Computed values

r2SCAN+D3(BJ) run on CrVO4-type PVO4 [Cmcm] (remark: not the ground state) finished: computed maximum gap around the Fermi energy = 0.621 eV, computed HOMO-LUMO gap = 0.621 eV
hybrid DFT (HSE06) run on Lu2 O7 Si2 [C2/m], Re dopant on a Si site (Re_Si), 1/6 substitution finished: computed maximum gap around the Fermi energy = 2.915 eV, computed HOMO-LUMO gap = 2.178 eV, total spin moment per cell = 1 μ_B [expt.: undoped Lu2 O7 Si2 (C2/m): optical gap 7.15 eV (10 K, exciton peak in synchrotron VUV luminescence excitation)]
OFR2 run on Cd1 Pb5 S6 [P-3m1], In dopant on a Cd site (In_Cd), 1/4 substitution finished: computed maximum gap around the Fermi energy = 0.490 eV, computed HOMO-LUMO gap = 0.000 eV
hybrid DFT (HSE06) run on As6 Ga5 In1 [P-4m2] finished: computed maximum gap around the Fermi energy = 1.028 eV, computed HOMO-LUMO gap = 1.028 eV
DFT-PBEsol run on Al5 As1 Ga1 P5 [P3m1], neutral P-on-As antisite defect (P_As), 48 atoms per supercell finished: computed maximum gap around the Fermi energy = 1.212 eV, computed HOMO-LUMO gap = 1.212 eV
PBE0-1/3 run on Ag1 Cl3 K1 [C2/c], neutral Ag interstitial (Ag_i), 30 atoms per supercell (remark: doubtful: a hybrid seldom loses a moment, so this one has probably kept a false state from its start) finished: computed maximum gap around the Fermi energy = 3.076 eV, computed HOMO-LUMO gap = 0.000 eV, total spin moment per cell = 0.000 μ_B, max. atomic spin moment ms = 0.342 μ_B
CAM-B3LYP run on Ga7AlTe4Se4 [P3m1], Ge substituting for Ga (site 5 of 7), 1 in 21 finished: computed maximum gap around the Fermi energy = 1.399 eV, computed HOMO-LUMO gap = 0.604 eV, max. atomic spin moment ms = 0.083 μ_B
hybrid DFT (HSE06) run on Cu2 S4 Sn1 Zn1 [I-4], Zr dopant on a Cu site (Zr_Cu) (site 1 of 2), 1/8 substitution finished: computed maximum gap around the Fermi energy = 0.789 eV, computed HOMO-LUMO gap = 0.000 eV
hybrid DFT (HSE06) run on layered LiNbO2 finished: computed maximum gap around the Fermi energy = 2.419 eV, computed HOMO-LUMO gap = 2.419 eV
hybrid DFT (HSE06) run on SrZnC2O6 [R-3], S substituting for O, 16.7% S finished: computed maximum gap around the Fermi energy = 4.530 eV, computed HOMO-LUMO gap = 4.530 eV
vdW-DF-C09 run on Ca1 O3 Se1 [P21/c] finished: computed maximum gap around the Fermi energy = 4.410 eV, computed HOMO-LUMO gap = 4.410 eV
DD-RSH-CAM run on Cu1 Gd2 O14 S2 Te2 [P-1], neutral O vacancy defect (Vac_O) (site 3 of 7), 42 atoms per supercell (remark: doubtful) finished: computed maximum gap around the Fermi energy = 6.030 eV